crystal	symmetry	system	theory	remark	result	experiment
rhombohedral graphite (C)	-	free-standing 2D crystal, layer count 3	rVV10	-	work function 4.3 eV	C (graphene, P63/mmc): work function = 4.5 eV (monolayer, UPS)
TiMoS4	P-6m2	arsenic atom occupying a sulfur lattice site (next to 3 Mo), substituted fraction x = 1/16	r2SCAN+D3(BJ)	-	unit-cell parameter a 3.266 angstrom; length of lattice vector c 11.94 angstrom; mean dopant–neighbour distance over the 3 closest atoms 2.537 angstrom; lattice volume change on a per-atom basis -0.234 %	-
(100)-oriented tetragonal SrHfO3 surface	-	slab thickness = 5.7 Å	GGA-PBE	-	calculated bandgap 3.7 eV	bulk SrHfO3 (cubic perovskite, Pm-3m): band gap = 6.1 eV
Ti3CN2	Immm	(001) surface, 13.5 Å film	GGA-PBE	doubtful: it includes the strain energy of another functional's geometry	surface energy γ 2.6 J/m2	-